* (1 1 1) B1 N1 Ti2 surface (Cmcm, orthorhombic): r2SCAN meta-GGA surface energy σ 2.1 J m-2
* Ba24Sn7OsO40 (I-4), no spin: r2SCAN meta-GGA volume 19 Å³ per atom
* Au3 Pb1 Pd6 (P21/m, monoclinic): r2SCAN meta-GGA ΔE_f -0.2 eV per atom
* In1 N3 Sc4 (P63/mmc, hexagonal): DFT (PBEsol) mass density 5.03 g/cm^3, energy relative to competing phases -6 meV atom⁻¹, DOS(E_F) 0.23 per eV per atom
* Ti3Ge2 (P4/mbm): DFT (PBEsol) mass density 6.14 g/cm^3, energy relative to competing phases 44 meV atom⁻¹, DOS(E_F) 0.85 per eV per atom
* N1 S3 Tb3 (Pnma, orthorhombic): r²SCAN+D4 mass density 6.64 g/cm^3, energy relative to competing phases 1 meV atom⁻¹
* (1 1 1) ZrMo2 Laves phase surface: the study of adsorption in HSE06 (starting from r²SCAN's structures) H adsorption energy (HSE06) -0.919 eV
* (1 3 0) Bi2 O1 Sr3 surface (Cmcm, orthorhombic): r2SCAN meta-GGA surface energy σ 0.5 J m-2
* Mg2CdSeS2 (Cmc21), Ag on Cd's site: the study of a defect in HSE06 (with r²SCAN+rVV10's lattice and size correction) depth of the defect donor level from the conduction band edge (HSE06 hybrid functional) 3.18 eV, HSE06 acceptor ionisation energy of the defect, measured from the top of the valence band 1.04 eV, HSE06-calculated depth ΔE of the deepest defect level from the closer of E_c and E_v 1.04 eV
* Ga35 N36 V1 (P3m1, trigonal): r2SCAN meta-GGA mass density 6.06 g/cm^3, energy relative to competing phases 20 meV atom⁻¹, atomisation energy per atom 4.49 eV per atom
* zinc orthosilicate phase IV: r2SCAN meta-GGA ε_elec from r2SCAN 3.18
* Li7 O16 W5 (Cm, monoclinic): r2SCAN meta-GGA volume 10 Å³ per atom
* Al2 Th1 (P6/mmm, hexagonal): DFT-LDA volume 22 Å³ per atom; vs expt.: volume 23.13 Å³/atom (diffraction)
* Cu2 Ge3 Hf3 (Cmcm, orthorhombic): r²SCAN+rVV10 calculated energy gap 0.0 eV
* Ag2BeSiSe4 (I-4): r2SCAN meta-GGA mass density 5.29 g/cm^3, energy relative to competing phases 17 meV atom⁻¹, atomisation energy per atom 3.52 eV per atom
* (0 0 1) Al4 Ir1 Si2 Sr1 surface (P4/mmm, tetragonal): r2SCAN meta-GGA DFT-r2SCAN adsorption energy of atomic fluorine -1.356 eV
* Be2 N3 P1 (Cmc21, orthorhombic): HSE06 with spin-orbit coupling where it matters, at 300 K conduction-band DOS effective mass from HSE06 0.56 m0
* (0 0 1) Ca1 Ge2 La1 surface (Amm2, orthorhombic): r2SCAN meta-GGA (remark: on the La side of (001), next to Ge and La) r2SCAN N2(g) dissociative chemisorption barrier 0.65 eV, kinetic barrier to dissociation of surface-bound N2 with the r2SCAN meta-GGA 1.55 eV, DFT-r2SCAN transition-state energy for bond cleavage in N2 0.649 eV
* Ba4 Bi1 S2 (Cmcm, orthorhombic): r²SCAN+rVV10 bulk modulus 33 GPa
* Ti3P-type Nb3Si (P42/n): r2SCAN meta-GGA proportion of the equilibrium crystal habit covered by {001} faces 3.4 %
* Mg3CdO4 (Pmn21): r2SCAN meta-GGA volume 13 Å³ per atom
* B2 Cr1 Mo1 (Amm2, orthorhombic): r2SCAN meta-GGA volume 10 Å³ per atom
* SrZr2O5 (Pnma): HSE06 hybrid DFT volume 15 Å³ per atom
* ZrNi4As2 (P42/mnm): r2SCAN meta-GGA (remark: the magnetic order is undecided) largest site-resolved magnetic moment 0.13 Bohr magnetons, μ_0M 0.07 T, modulus of the electron spin polarization P(E_F) 9 %, ferromagnetic stabilization energy relative to the lowest competing magnetic order 1 meV per magnetic atom